Calculated properties

PbSn₆GeS₈ in No. 146, light: lamp, lifetime: 1, gap: HSE06, bands: semilocal
functional: HSE06, with r2SCAN's spin-orbit correction
calculated band gap in the cell: 1.65 eV

Mg5Sn3Ge2P10 in I-4, light: 450, lifetime: 1, gap: HSE06, bands: semilocal
functional: HSE06, with r2SCAN's spin-orbit correction
calculated band gap in the cell: 2.27 eV

YZnAsO in P4/nmm, light: lamp, lifetime: 1, gap: HSE06, bands: semilocal
functional: HSE06, with r2SCAN's spin-orbit correction
calculated band gap in the cell: 1.71 eV
expt.: band gap 1.9 eV (optical)

Zn₂SeS in No. 122, light: 405, lifetime: 1, gap: HSE06, bands: semilocal
functional: HSE06, with r2SCAN's spin-orbit correction
calculated band gap in the cell: 2.83 eV

LiGa₂SbSe₂ in No. 119, light: sun, lifetime: 1, gap: HSE06, bands: semilocal, shift: 0.8
functional: HSE06, with r2SCAN's spin-orbit correction and a shift set by hand
remark: with an input set by hand
calculated band gap in the cell: 1.53 eV

AgAl₃As₂Se₂ in No. 115, light: 520, lifetime: 1, gap: HSE06, bands: semilocal
functional: HSE06, with r2SCAN's spin-orbit correction
calculated band gap in the cell: 2.02 eV

Zn₈Se₇S in No. 111
functional: HSE06, with r2SCAN's spin-orbit correction
calculated band gap in the cell: 2.31 eV

CdZn₃Si₄As₈ in No. 81, light: 638, lifetime: 1, gap: HSE06, bands: semilocal
functional: HSE06, with r2SCAN's spin-orbit correction
calculated band gap in the cell: 1.73 eV

CdAlSbSe in No. 29, light: sun, lifetime: 1, gap: G0W0, bands: semilocal
functional: G0W0 from r2SCAN, with r2SCAN's spin-orbit correction
calculated band gap in the cell: 1.85 eV

SbI2Cl in Pnma, light: 405, lifetime: 1, gap: HSE06, bands: semilocal
functional: HSE06, with r2SCAN's spin-orbit correction
calculated band gap in the cell: 2.93 eV

PdPS in No. 60
functional: HSE06, with r2SCAN's spin-orbit correction
calculated band gap in the cell: 1.80 eV
expt.: band gap 1.4 eV (single crystal, 300 to 450 K, thermal gap, twice the activation energy, resistivity vs temperature)

Cu₃PSe₂S₂ in No. 31, light: 638, lifetime: 1, gap: HSE06, bands: semilocal
functional: HSE06, with r2SCAN's spin-orbit correction
calculated band gap in the cell: 1.58 eV

SrAu₂S₂ in No. 141, light: 405, lifetime: 1, gap: HSE06, bands: semilocal
functional: HSE06, with r2SCAN's spin-orbit correction
calculated band gap in the cell: 2.31 eV

ZnGaAlAs₂Se in No. 31
functional: HSE06, with r2SCAN's spin-orbit correction
calculated band gap in the cell: 1.83 eV

Cd₃BeTe₄ in No. 31
functional: HSE06, with r2SCAN's spin-orbit correction
calculated band gap in the cell: 1.77 eV

Ga₂SeS in No. 160, light: 405, lifetime: 1, gap: HSE06, bands: semilocal
functional: HSE06, with r2SCAN's spin-orbit correction
calculated band gap in the cell: 2.15 eV

HgZn₂In₄Se₉ in No. 5, light: sun, lifetime: 1, gap: HSE06, bands: semilocal
functional: HSE06, with r2SCAN's spin-orbit correction
calculated band gap in the cell: 1.58 eV

Ba2Sr2BiSbTe in P212121
functional: HSE06, with r2SCAN's spin-orbit correction
calculated band gap in the cell: 1.41 eV

MgZn₄Te₅ in No. 160, light: 520, lifetime: 1, gap: HSE06, bands: semilocal
functional: HSE06, with r2SCAN's spin-orbit correction
calculated band gap in the cell: 2.18 eV

CdAl₂GeAs₄ in No. 121, light: sun, lifetime: 1, gap: HSE06, bands: semilocal
functional: HSE06, with r2SCAN's spin-orbit correction
calculated band gap in the cell: 1.67 eV

Bi3SbTe6 in P21/m
functional: HSE06, with r2SCAN's spin-orbit correction
calculated band gap in the cell: 0.56 eV

LiGaAl2As2Se2 in P-4m2, light: 520, lifetime: 1, gap: HSE06, bands: semilocal, shift: -0.15
functional: HSE06, with r2SCAN's spin-orbit correction and a shift set by hand
remark: with an input set by hand
calculated band gap in the cell: 2.14 eV

KMg2SbTe in Pnma, light: 638, lifetime: 1, gap: HSE06, bands: semilocal
functional: HSE06, with r2SCAN's spin-orbit correction
calculated band gap in the cell: 1.87 eV

Cs8Pb7ZnO12 in R3, light: 450, lifetime: 1, gap: G0W0, bands: semilocal
functional: G0W0 from r2SCAN, with r2SCAN's spin-orbit correction
calculated band gap in the cell: 2.86 eV